crystal & space group & measured & method & result \\
\hline
TaPbSe2 & P-6m2 & - & optB86b-vdW & net magnetic moment μ 0.00 Bohr magnetons per atom \\
KV2O13I3 & Ima2 & - & PBE & E_f -1.17 eV atom⁻¹ \\
Ba3ZnSb2O9 & P63/mmc & - & HSE06 & electronic contribution to the dielectric constant 3.74 \\
fluorite cadmium fluoride & Fm-3m & C44 = 22 GPa (fluorite, single crystal, 295 K) & AM05 & C33 176 GPa; C44 18.3 GPa; C66 18.3 GPa \\
Cu12Sb4S13 tetrahedrite & - & a = 10.391 Å (tetrahedrite) & r²SCAN & lattice parameter along the a axis 10.313 Å \\
NbBr5 (niobium pentabromide) & P-1 & NbBr5 (phase not stated): formation enthalpy = -556.4 kJ/mol (298 K) & r2SCAN0 & E_f -1.08 eV atom⁻¹ \\
ilmenite sodium bismuthate & - & - & rev-vdW-DF2 & E_f -1.26 eV atom⁻¹ \\
Ag2KSbS4 & I-42m & a = 6.886, c = 8.438 Å (crystal structure determination) & PBE0 & lattice parameter along the a axis 6.814 Å; lattice constant c 8.989 Å \\